Compound; Symmetry; Case; Functional; Remark; Result; lab value
Pd₆GeSi₂; P-62m; -; MACE-MPA-0 (machine-learned potential); -; atomic volume 14.8 Å3/atom; -
MoSSe; -; sheet; rSCAN; -; calculated minimum direct energy gap 1.612 eV; -
SnCoAg₂; Fm-3m; -; SevenNet-0 (machine-learned potential); -; formation energy per atom 0.33 eV per atom; -
Hg₆Cd₂S₅Se₃; P3m1; -; PET-OMat-S (machine-learned potential); without LO-TO splitting; highest Γ-point phonon frequency 259 cm-1; -
MgCdSSe; P3m1; -; PET-OMAD-S+D3(BJ) (machine-learned potential); -; lowest ω_opt(Γ) (< 0 if imaginary) 48.65 cm-1; -
SnAu₂Cd; F-43m; keeping the CdZn₂Sn lattice; DFT (PBEsol); doubtful; density of electronic states g(E) within roughly 0.2 eV on either side of the Fermi level 0.363 states/eV per atom; -
WTiS3Te; P3m1; -; r2SCAN+rVV10; -; total magnetic moment per atom 0.03 μB/atom; -
RuCr₂PdP₄; P-3m1; biaxial ε_∥ = -1.2%, (0001) plane; MACE-MPA-0 (machine-learned potential); -; atomic volume 13.0 Å3/atom; -
Ni₂SeO; P4/mmm; under 5 GPa pressure; DFT (PBEsol); -; "lattice parameter a 3.228 Å; c-axis length 4.501 Å; density ρ 7.518 g cm⁻³; mean nearest-neighbor separation 2.250 Å; min. Se–1NN distance 2.250 Å; maximum distance from Se to its first-shell neighbors 2.283 Å"; -
FeS; I-4m2; -; r2SCAN meta-GGA; doubtful: it relaxed to a cell whose proportions differ from the given one's by over 8%; atomic volume 18.9 Å3/atom; FeS (P-62c): volume = 15.09 Å³/atom (diffraction)
In5GaN6; Cm; -1.6% uniaxial strain along [001]; MACE-MPA-0 (machine-learned potential); -; atomic volume 15.2 Å3/atom; -
PdHfTe₄; P2/m; -; DFT-LDA; doubtful: it includes the strain energy of another functional's geometry; formation energy per atom -0.46 eV per atom; -
ZnMgSiO₄; C2/m; under uniaxial strain of -1% in the [010] direction; GLLB-SC; -; conduction-band effective mass 0.43 mₑ; -
Cs2HgCl4; P21; +1.6% biaxial strain in the (010) plane; HSE06@PBE; -; calculated minimum direct energy gap 4.282 eV; -
Ni₂Pt₃Fe₅; P4/mmm; under uniaxial strain of +1.5% in the [100] direction; DFT (PBEsol); -; "density of electronic states g(E) within roughly 0.2 eV on either side of the Fermi level 0.736 states/eV per atom; electron spin polarization in an energy window around E_F -49.62 %; maximum atom-resolved spin moment 2.788 μB; total energy per atom referenced to zero strain 2.378 meV/atom; longitudinal stress in uniaxial tension (+) or compression (−) 4.179 GPa"; -
Co₅Gd; P6/mmm; under uniaxial strain of -1.5% in the [0001] direction; DFT (PBE); -; "lattice parameter a 4.959 Å; c-axis length 3.895 Å; density ρ 9.049 g cm⁻³; mean nearest-neighbor separation 2.491 Å; min. Co–1NN distance 2.417 Å; maximum distance from Co to its first-shell neighbors 2.479 Å"; "unstrained Co5Gd (CaCu5 type, P6/mmm): a = 4.973, c = 3.969 Å; unstrained Co5Gd (P6/mmm): density = 8.86 g/cm³"